Simulation summary

compound	space group	case	functional	remark	result	experiment
ferroelectric NaNO₂	-	neutral Na vacancy, 32-atom cell, from the pure elements	SevenNet-l3i5+D3(BJ) (machine-learned potential)	-	E_f 3.28 eV	-
(1 1 0)-oriented zinc-blende GaP surface	F4̄3m	7.8 Å film	HSE06@PBE	-	EA 3.86 eV	electron affinity 3.74 eV ((110) face, photoemission ionisation energy less the band gap)
2H-WSe₂	P6₃/mmc	neutral W vacancy, 24-atom cell	DFT-LDA	-	largest atomic spin magnetic moment 0.000 μ_B	-
triclinic NaH₄N₃C₃O₄	P1̄	-	PBE+D3(BJ)	-	heat of formation -0.92 eV atom⁻¹	-
orthorhombic ordered Mg₀.₇₅Zn₀.₂₅O	Pmmm	-	LAK	doubtful: it includes the strain energy of another functional's geometry	heat of formation -2.68 eV atom⁻¹	-
LaTiSi2	Pmc21	-	GGA-PBE	-	N(E) within ~0.4 eV of EF 0.808 states/eV per atom	-
InAlO3	R3c	(11-20) surface, 7.8 Å film	GGA-PBE	-	VBM depth below vacuum 6.53 eV	-
In	-	(001)-cut slab, about 9 Å thick, with Al for the outermost In	r2SCAN meta-GGA	doubtful	work function 4.07 eV	-